Computed values

Q: What does r²SCAN+rVV10 give for cubic Li$_{2}$AgBi intermetallic [F$\bar{4}$3m, no. 216]?
A: The modulus of rigidity is 19 GPa and the tensile modulus is 49 GPa.

Q: What does diffusion Monte Carlo on cohesion (with LDA's fixed nodes) give for melilite-type Ba$_{2}$MgSi$_{2}$O$_{7}$?
A: The diffusion Monte Carlo cohesive energy is 6.11 eV/atom.

Task: estimate the r²SCAN+rVV10 result for orthorhombic Ti$_{3}$Zn$_{2}$Ga intermetallic [Cmmm, no. 65].
Answer: density 6.22 g/cm^3, energy relative to competing phases 12 meV per atom, cohesive energy 3.90 eV/atom and DOS at E$_{F}$ 0.42 per eV per atom

Q: What does r2SCAN give for a (01$\bar{1}$1)-oriented surface of trigonal Zr$_{3}$TaGa$_{2}$N$_{2}$ (zirconium tantalum gallium nitride) [P3m1, no. 156]?
A: The surface energy γ is 1.66 J/m².

Q: What does r2SCAN give for a (01$\bar{1}$2)-oriented surface of rhombohedral Mg$_{2}$Rh$_{3}$Si (magnesium rhodium silicide) [R$\bar{3}$m, no. 166]?
A: The work function φ is 4.24 eV.

Task: estimate the r2SCAN result for rhombohedral BaCo$_{2}$(AsO$_{4}$)$_{2}$ [R$\bar{3}$, no. 148].
Answer: density 5.21 g/cm^3, energy relative to competing phases 2 meV per atom and cohesive energy 4.78 eV/atom

Q: What does r²SCAN, of the electrons alone, at long wavelengths give for NaGe3P3 [Pmc21]?
A: The refractive index is 2.899 and the optical birefringence is 0.592.

Q: What does r²SCAN, Reuss's bound at 300 K give for monoclinic Y$_{5}$Mo$_{2}$O$_{12}$ (yttrium molybdenum oxide) [C2/m, no. 12]?
A: The B$_{R}$ (300 K, r2SCAN) is 165.3 GPa.

Q: What does r2SCAN give for rhombohedral Sc$_{3}$Ti$_{5}$N$_{8}$ (scandium titanium nitride) [R$\bar{3}$m, no. 166]?
A: The net magnetization is 0.00 μ_B/atom.

Task: estimate the r2SCAN result for CaIrSn2 [Cmcm].
Answer: V/N 22.2 Å³/atom

Q: What does r2SCAN give for cubic K$_{3}$SbS$_{4}$ [I$\bar{4}$3m, no. 217]?
A: The density is 2.62 g/cm^3, the energy relative to competing phases is 7 meV per atom and the cohesive energy is 3.18 eV/atom.

Task: estimate the r2SCAN result for half-Heusler ZrNiSn.
Answer: net magnetization 0.00 μ_B/atom

Q: What does r2SCAN give for a (10$\bar{1}$2)-oriented surface of hexagonal Zr$_{5}$Sn$_{3}$ intermetallic [P6$_{3}$/mcm, no. 193]?
A: The surface energy γ is 1.56 J/m².

Task: estimate the PBEsol+DMFT at 600 K with a fixed double counting, paramagnetic result for orthorhombic NbMn$_{2}$NiAs$_{2}$ (niobium manganese nickel arsenide) [Pmc2$_{1}$, no. 26].
Answer: DMFT bandgap E$_{g}$ in the PM phase 0.0 eV, largest instantaneous local magnetic moment along one axis from DMFT 3.65 μB and long-lived local magnetic moment (DMFT) 3.49 μB

Q: What does r2SCAN give for a (010)-oriented surface of orthorhombic Sr$_{3}$CoNbO$_{7}$ (strontium cobalt niobium oxide) [Aea2, no. 41]?
A: The surface energy γ is 0.95 J/m².

Q: What does r²SCAN with spin-orbit coupling in second variation give for tetragonal Fe$_{5}$B$_{3}$ (iron boride) [I4/mcm, no. 140]?
A: The r2SCAN m$_{orb}$ at the site with the largest local moment is 0.039 μB.

Task: estimate the r2SCAN result for cubic ScF$_{3}$ (scandium fluoride) [Pm$\bar{3}$m, no. 221].
Answer: enthalpy of formation -4.26 eV/atom
When ScF3 (Pm-3m) is measured, the formation enthalpy is -1648 kJ/mol (298 K).

Q: What does r²SCAN+rVV10 give for the (130) surface of EuPdHg2 [Cmcm]?
A: The work function φ is 3.64 eV.

Task: estimate the r2SCAN result for cubic Y$_{3}$Ni$_{6}$Ga$_{2}$ intermetallic [Im$\bar{3}$m, no. 229].
Answer: enthalpy of formation -0.52 eV/atom

Task: estimate the r²SCAN+DMFT at 600 K with U = 4.1 eV and a fixed double counting result for tetragonal Ti$_{3}$Ge (titanium germanide) [I$\bar{4}$, no. 82] (u: 4.1, double counting: fixed, bands: r2scan, kelvin: 600).
Answer: magnetic-ion contribution to the states at the poorer edge of the DMFT gap (0 if there is no gap or a wide band sets it) 0.00 %

Task: estimate the r²SCAN, quasi-harmonic to first order result for ScAlO3 perovskite [Pnma].
Answer: direction-averaged linear expansion coefficient α$_{L}$(300 K) computed with the r2SCAN functional 7.2 ppm/K, r²SCAN mean coefficient of linear thermal expansion (CLTE) between 300 and 1000 K 9.1 ppm/K, mode-averaged Grüneisen parameter at 300 K calculated with the r²SCAN functional 1.53 and r2SCAN thermal pressure coefficient at 300 K 4.74 MPa/K
Experimentally, it has a linear thermal expansion coefficient of 9 10⁻⁶/K (283 to 1373 K, high-temperature X-ray powder diffraction).

Task: estimate the r²SCAN+U result for A-site-ordered perovskite YCu$_{3}$Mn$_{4}$O$_{12}$ [Im$\bar{3}$, no. 204].
Answer: modulus of rigidity 111 GPa and tensile modulus 286 GPa

Task: estimate the r2SCAN result for orthorhombic Ca$_{2}$HfO$_{4}$ (calcium hafnium oxide) [Pbam, no. 55].
Answer: modulus of rigidity 76 GPa and tensile modulus 192 GPa

Q: What does r²SCAN+rVV10 give for orthorhombic Cs$_{5}$AsS$_{4}$F$_{2}$ [Amm2, no. 38]?
A: The modulus of rigidity is 4 GPa and the tensile modulus is 11 GPa.

Q: What does r²SCAN+rVV10 give for the (22-1) surface of Mg3TeSe2 [Cc]?
A: The surface energy γ is 0.69 J/m².

Task: estimate the revTPSS result for B19 MoPt.
Answer: net magnetization 0.00 μ_B/atom

Q: What does r²SCAN+U give for CaLaFeWO6 [Pc]?
A: The density is 6.84 g/cm^3 and the energy relative to competing phases is 48 meV per atom.

Task: estimate the G0W0@r²SCAN (with r²SCAN's spin-orbit coupling added) result for YAG (Y$_{3}$Al$_{5}$O$_{12}$).
Answer: calculated lowest direct energy gap at the G0W0 level including spin–orbit interaction 7.41 eV and calculated offset of the smallest direct gap above the band gap in G0W0 with SOC 0.00 eV

Task: estimate the r2SCAN result for monoclinic MgAl$_{4}$O$_{7}$ (magnesium aluminum oxide) [C2/c, no. 15].
Answer: density 3.00 g/cm^3, energy relative to competing phases 54 meV per atom and cohesive energy 6.22 eV/atom
As measured, MgAl4O7 (spinel, Fd-3m) has a density of 3.63 g/cm³ (synthetic, alumina-rich).

Task: estimate the derived from ABINIT (r²SCAN) and from the RPA on formation and cohesion (on r²SCAN's orbitals) result for CsCl-type YSb [Pm$\bar{3}$m, no. 221].
Answer: absolute difference between the RPA and DFT formation energies 0.006 eV/atom

Task: estimate the r2SCAN result for monoclinic Na$_{2}$ZnSn$_{3}$ intermetallic [Cm, no. 8].
Answer: V/N 26.1 Å³/atom

Q: What does r2SCAN give for monoclinic Na$_{5}$AgO$_{4}$F$_{2}$ [C2/m, no. 12] (treated as non-magnetic)?
A: The V/N is 12.6 Å³/atom.